DFT results

Calculations on tetragonal IrCuSn4 (P4/mmm) with PET-OMat-S (machine-learned potential) yield a cell volume per atom of 22.3 Å^3/atom.
With PET-OMat-S (machine-learned potential), we obtain for orthorhombic HfIn3 (Fmmm) a cell volume per atom of 22.7 Å^3/atom.
Calculations on CdZn2S3 (P31m) with DFT-PBEsol yield a cell volume per atom of 20.9 Å^3/atom.
With SevenNet-0 (machine-learned potential), we obtain for SrCu2SiS4 (I-42m) (+3.6% biaxial strain in the (001) plane) a cell volume per atom of 20.0 Å^3/atom.
Calculations on rhombohedral ordered In0.6Al0.4P0.4Sb0.6 (R3m) ([1-100] axis strained uniaxially by +3%) with hybrid DFT (HSE06) yield a cell volume per atom of 29.2 Å^3/atom.
With DFT (r2SCAN), we obtain for tetragonal Zr2PdCu2 (I4/mmm) a cell volume per atom of 16.5 Å^3/atom.
With DFT (LDA), we obtain for tetragonal ZrRuIrSi2 (I-4m2) a cell volume per atom of 15.0 Å^3/atom.
With LDA+SOC, we obtain for tetragonal Li2TlPO4 (I-42m) ([100] axis strained uniaxially by -0.5%) a cell volume per atom of 11.8 Å^3/atom.
With vdW-DF3-opt2, we obtain for tetragonal MgBeGe2P4 (I-4) (under biaxial strain of -2.4% in the (001) plane) a cell volume per atom of 19.2 Å^3/atom.
With r2SCAN+rVV10+SOC, we obtain for tetragonal ordered ZnS0.25Se0.5Te0.25 (I-42m) a cell volume per atom of 22.9 Å^3/atom.
Calculations on TiNbF6 (Fm-3m) with DFT-PBEsol yield a cell volume per atom of 16.1 Å^3/atom.
Calculations on α-BaSnP2O8 with CHGNet 0.3.0+D3(BJ) (machine-learned potential) yield a cell volume per atom of 14.1 Å^3/atom. In experiments on BaSnP2O8 (C2/m), the volume is 14.13 Å³/atom (293 K, diffraction).
Calculations on Hg3ZnSeSTe2 (Amm2) with Stillinger-Weber (force field) yield a cell volume per atom of 28.5 Å^3/atom.
With vdW-DF2, we obtain for Ba3Y2S6 (I4/mmm) a cell volume per atom of 32.4 Å^3/atom.
Calculations on C49 TiSi2 (Cmcm) with DFT-PBEsol yield a cell volume per atom of 13.9 Å^3/atom. Measurements on TiSi2 (Fddd) find a volume of 14.14 Å³/atom (diffraction).
Calculations on tetragonal SrCdAgSn2 (I-4m2) with DFT-PBEsol yield a cell volume per atom of 25.9 Å^3/atom.
Calculations on CdCl2 (P42/mnm) with MACE-MPA-0 (machine-learned potential) yield a cell volume per atom of 26.8 Å^3/atom. Measurements on CdCl2 (R-3m) find a volume of 24.94 Å³/atom (diffraction).
With r2SCAN+SOC, we obtain for orthorhombic HfZr3CN2 (Imm2) a cell volume per atom of 14.0 Å^3/atom.
With DFT (LDA), we obtain for hexagonal Ru5Ni (P-6m2) (pressure: 20 GPa) a cell volume per atom of 12.1 Å^3/atom.
With DFT (LDA), we obtain for tetragonal Hf2TiNbGe2 (P-4m2) a cell volume per atom of 17.1 Å^3/atom.
With r2SCAN+SOC, we obtain for cubic Ti2WZn (Fm-3m) a cell volume per atom of 15.5 Å^3/atom.
Calculations on orthorhombic SrLaKSSe2 (Cmcm) with hybrid DFT (HSE06) yield a cell volume per atom of 60.9 Å^3/atom.
Calculations on orthorhombic CaInICl2 (Cmc21) with vdW-DF-cx yield a cell volume per atom of 31.3 Å^3/atom.
Calculations on Sc3GaO (Pm-3m) with MACE-MPA-0 (machine-learned potential) yield a cell volume per atom of 16.7 Å^3/atom.